Calculated properties

Q: What does r2SCAN+U give for triclinic CaMn$_{2}$(P$_{2}$O$_{7}$)$_{2}$ (P1)?
A: The calcium electric field gradient (V$_{zz}$) is 2.11 ×10²¹ V/m², the Ca quadrupolar asymmetry parameter η$_{Q}$ is 0.66, the magnitude of the Ca quadrupole coupling constant is 2.08 MHz and the max. NQR freq. (Ca) is 0.426 MHz.

Task: estimate the r2SCAN meta-GGA result for orthorhombic AmTaN$_{3}$ (Pnma).
Answer: free-carrier plasma frequency 1.18 eV, square root of the mean-square Fermi velocity 1.22 ×10⁵ m/s, product of resistivity and mean free path 48.2 ×10⁻¹⁶ Ω m², lowest Drude plasma frequency 0.99 eV, ω$_{p}$,max 1.38 eV and figure of merit ρλ along the optimal transport axis 36.1 ×10⁻¹⁶ Ω m²

Task: estimate the r2SCAN+U+rVV10 result for monoclinic CuRhF$_{5}$ (C2/c).
Answer: magnetization 0.13 T

Q: What does r2SCAN+rVV10 give for monoclinic Tl$_{2}$Tm$_{2}$PaS$_{6}$ (C2/m)?
A: The electron density-of-states effective mass is 1.5 m_0, the conduction band effective density of states N$_{c}$ at 300 K is 4.7e+19 cm⁻³, the energy separation to the next conduction band of the same spin is 0.11 eV, the E$_{CBM}$(opposite spin) − E$_{CBM}$ is 0.13 eV, the valence-band hole effective mass is 49 m_0 and the hole DOS mass m$_{dh}$ is 12 m_0.

Q: What does r2SCAN+rVV10 give for K3Rh2Cl9 (P63/mmc)?
A: The electron density-of-states effective mass is 3.0 m_0, the conduction band effective density of states N$_{c}$ at 300 K is 1.3e+20 cm⁻³, the energy separation between the two lowest conduction bands is 0.00 eV, the valence-band hole effective mass is 6.8 m_0, the hole DOS mass m$_{dh}$ is 13 m_0 and the valence-band effective DOS at 300 K is 1.2e+21 cm⁻³.

Task: estimate the r2SCAN meta-GGA result for cubic AgIr$_{5}$S$_{8}$ (F-43m) (remark: metallic, and in good metals electrons carry most of the heat).
Answer: B/G ratio 4.39, longitudinal wave velocity 4.43 km/s, transverse elastic wave velocity v$_{t}$ 1.85 km/s, Debye velocity 2.09 km/s, Debye temperature θ$_{D}$ 239 K and lower limit of lattice thermal conductivity 0.66 W m⁻¹ K⁻¹

Task: estimate the r2SCAN meta-GGA result for hexagonal CaPt$_{2}$In (P6$_{3}$/mmc).
Answer: imaginary part of the dielectric constant due to interband transitions at 0.5 eV 75, imaginary part of the dielectric constant due to interband transitions at 0.75 eV 59, imaginary part of the dielectric constant due to interband transitions at 1 eV 39, imaginary part of the dielectric constant due to interband transitions at 1.25 eV 22, imaginary part of the dielectric constant due to interband transitions at 1.5 eV 15 and imaginary part of the dielectric constant due to interband transitions at 2 eV 11

Q: What does r2SCAN meta-GGA give for orthorhombic Y$_{2}$ScPdGa$_{3}$Ge$_{2}$ (Amm2)?
A: The imaginary part of the dielectric constant due to interband transitions at 0.5 eV is 43, the imaginary part of the dielectric constant due to interband transitions at 0.75 eV is 25, the imaginary part of the dielectric constant due to interband transitions at 1 eV is 22, the imaginary part of the dielectric constant due to interband transitions at 1.25 eV is 26, the imaginary part of the dielectric constant due to interband transitions at 1.5 eV is 27 and the imaginary part of the dielectric constant due to interband transitions at 2 eV is 22.

Q: What does r2SCAN meta-GGA give for SrAgIn3 (I4mm)?
A: The worst-axis ρ$_{0λ}$ is 17.0 ×10⁻¹⁶ Ω m².

Task: estimate the r2SCAN meta-GGA result for tetragonal BaMg$_{2}$GaSi (I4mm).
Answer: position of the reflectivity dip 520 nm and dip reflectance 43 %

Task: estimate the r2SCAN meta-GGA result for B20 manganese silicide (P2$_{1}$3).
Answer: total magnetic moment per atom 1.01 μ_B/atom
Experiment gives MnSi (P213) a saturation moment per atom of 0.2 μB (cubic B20, single crystal, SQUID magnetometry).

Task: estimate the r2SCAN meta-GGA result for orthorhombic VRhAs (Pnma).
Answer: mean V Bader volume 10.9 Å³, mean Rh Bader volume 16.6 Å³ and mean As Bader volume 16.5 Å³

Q: What does r2SCAN meta-GGA give for tetragonal Sc$_{4}$Bi$_{2}$N (I4/mmm)?
A: The Re(ε) at 633 nm is 4.2 and the imaginary part of the dielectric function at 633 nm is 7.5.

Q: What does r2SCAN meta-GGA give for rhombohedral Ni$_{2}$GaAl$_{4}$ (R-3m)?
A: The nickel electric field gradient (V$_{zz}$) is -1.43 ×10²¹ V/m², the Ni quadrupolar asymmetry parameter η$_{Q}$ is 0.00, the magnitude of the Ni quadrupole coupling constant is 5.61 MHz, the max. NQR freq. (Ni) is 2.80 MHz, the gallium electric field gradient (V$_{zz}$) is -15.5 ×10²¹ V/m² and the Ga quadrupolar asymmetry parameter η$_{Q}$ is 0.00.

Task: estimate the r2SCAN meta-GGA result for Sc2In4O9 (P-3c1).
Answer: m* of holes parallel to the (001) plane 2.0 m_0 and hole effective mass along the c axis 2.3 m_0

Task: estimate the r2SCAN meta-GGA result for monoclinic Sc$_{6}$AsS$_{3}$ (P2$_{1}$/m).
Answer: shear modulus μ 49.4 GPa, Young's modulus 125 GPa, Poisson's ratio ν 0.26, ρ$_{calc}$ 3.72 g/cm^3, bulk modulus of elasticity 87.2 GPa and A^U 0.34

Task: estimate the r2SCAN meta-GGA result for monoclinic K$_{3}$VO$_{3}$Se (P2$_{1}$/m).
Answer: m$_{e}$* 6.80 m_0

Q: What does r2SCAN shifted to the HSE06 gap give for orthorhombic LiBC$_{2}$O$_{4}$F$_{2}$ (Cmcm)?
A: The index of refraction along a at a wavelength of 589 nm is 1.38, the real part of the refractive index for E ∥ b at 589 nm is 1.66 and the RI at 589 nm (along c) is 1.48.

Task: estimate the r2SCAN meta-GGA result for rhombohedral Ta$_{2}$V$_{3}$Fe (R-3m).
Answer: volume scaling exponent of the magnetic moment 4.35 and bulk modulus of elasticity 207 GPa

Task: estimate the r2SCAN+rVV10 result for monoclinic C₈H₁₀CdClN₅O₂S₂ (P2₁).
Answer: elastic constant C$_{46}$ -4.0 GPa

Q: What does r2SCAN meta-GGA give for Ti3Co2Ir (P4/mmm)?
A: The 400–700 nm absorption cross section per volume of a sphere in water in the small-particle limit is 8.1 μm²/μm³ and the 700–1350 nm absorption cross section per volume of a sphere in water in the small-particle limit is 4.9 μm²/μm³.

Task: estimate the r2SCAN meta-GGA result for orthorhombic YFe$_{2}$GaC (Cmcm).
Answer: theoretical energy band gap 0.00 eV

Q: What does r2SCAN meta-GGA give for CaLaPd4Sn2 (P-6m2)?
A: The Re(ε) at 633 nm is -3.3 and the imaginary part of the dielectric function at 633 nm is 7.8.

Q: What does r2SCAN meta-GGA give for NbMoIr2 (P4/mmm)?
A: The DOS at the Fermi level is 0.73 per eV per atom.

Task: estimate the r2SCAN meta-GGA result for tetragonal Rb$_{2}$CaTa$_{2}$O$_{7}$ (I4/mmm).
Answer: electron density-of-states effective mass 1.1 m_0, conduction band effective density of states N$_{c}$ at 300 K 3e+19 cm⁻³, energy separation between the two lowest conduction bands 0.13 eV, valence-band hole effective mass 3.5 m_0, hole DOS mass m$_{dh}$ 9.3 m_0 and valence-band effective DOS at 300 K 7.1e+20 cm⁻³

Q: What does r2SCAN+U give for LiGdMnO3 (Cmcm)?
A: The valence-band effective DOS at 300 K is 9.5e+19 cm⁻³, the valence-band separation E$_{v1}$ − E$_{v2}$ within the VBM spin channel is 0.08 eV and the separation of the valence-band edges of the two spin channels is 0.49 eV.

Q: What does r2SCAN meta-GGA give for CuMoO3F2 (P21/m)?
A: The elastic constant C$_{11}$ is 186 GPa, the elastic constant C$_{12}$ is 48.2 GPa, the elastic constant C$_{13}$ is 54.6 GPa, the elastic constant C$_{22}$ is 87.0 GPa, the elastic constant C$_{23}$ is 62.1 GPa and the elastic constant C$_{33}$ is 144 GPa.

Q: What does r2SCAN+U give for monoclinic MgCo$_{2}$V$_{2}$O$_{8}$ (C2/m)?
A: The m$_{e}$* is 8.20 m_0.

Task: estimate the r2SCAN meta-GGA result for La2Cu4AsP3 (P-4m2).
Answer: free-carrier plasma frequency 4.36 eV, square root of the mean-square Fermi velocity 8.10 ×10⁵ m/s, product of resistivity and mean free path 23.6 ×10⁻¹⁶ Ω m², lowest Drude plasma frequency 1.14 eV, ω$_{p}$,max 5.28 eV and figure of merit ρλ along the optimal transport axis 16.5 ×10⁻¹⁶ Ω m²

Task: estimate the r2SCAN+rVV10 result for Li3NbSe4 (Pmn21).
Answer: atomic volume 24.8 A^3/atom

Q: What does r2SCAN meta-GGA give for Ti3NiGa2N (Fd-3m)?
A: The E$_{form}$ is -1.05 eV/atom.

Task: estimate the r2SCAN+rVV10 result for Ba2CuS3 (Immm).
Answer: E$_{form}$ -1.69 eV/atom